[DFT-PBEsol] Ga4PBi2Sb in I-42m: V/N = 27.6 Å³/atom
[CHGNet 0.3.0 (machine-learned potential)] ilmenite silver antimonate in R-3: V/N = 14.4 Å³/atom [measured: AgSbO3 (Fd-3m): volume 13.44 Å³/atom (298 K, diffraction)]
[SCAN] cubic BiTiO3 in Pm-3m, 8 GPa: V/N = 11.7 Å³/atom
[DFT-PBE] rock-salt cadmium(II) sulfide in Fm-3m: V/N = 20.8 Å³/atom [measured: CdS (F-43m): volume 24.81 Å³/atom (diffraction)]
[PET-OMat-S (machine-learned potential)] monoclinic In2GaAlSbAs3 in Cm, -4.5% [100] uniaxial strain: V/N = 27.5 Å³/atom
[PET-MAD-S 1.6 (machine-learned potential)] trigonal Si4Ge3Sn in P3m1: V/N = 22.8 Å³/atom
[DFT-PBEsol] monoclinic ScInN2 in C2/m, -1% (001) biaxial strain: V/N = 11.7 Å³/atom
[DFT-r2SCAN] barium metal-I: V/N = 64.6 Å³/atom [measured: volume 63.44 Å³/atom (300 K, diffraction)]
[DFT (LDA)] rhombohedral Zn4P3 in R-3m: V/N = 15.5 Å³/atom
[DFT-r2SCAN] tetragonal K4Cd2CS2 in P4/mmm, 2 GPa: V/N = 24.8 Å³/atom
[DFT-r2SCAN] tetragonal GeBiSbTe4 in I-4m2, 2 GPa: V/N = 31.3 Å³/atom
[MACE-MPA-0+D3(BJ) (machine-learned potential)] InGaSe2 in R3m: V/N = 27.1 Å³/atom